Calculated properties

Crystal, Symmetry, Case, Theory, Computed minimum vertical band gap [eV], expt.
Ag2CdSnSe4, I-42m, -, HISS, 1.072, -
4H-GaSe, -, "+2% uniaxial strain along [1-100], other dimensions held", DFT-LDA, 0.599, "GaSe (P63mc): band gap = 2.3 eV (film, 3 layers, 77 K, scanning tunnelling spectroscopy)"
POFCl2, No. 14, at 8 GPa, evGW0@PBEsol, 9.029, -
ordered MgS0.5Se0.25Te0.25, No. 121, -, r2SCAN+rVV10, 2.801, -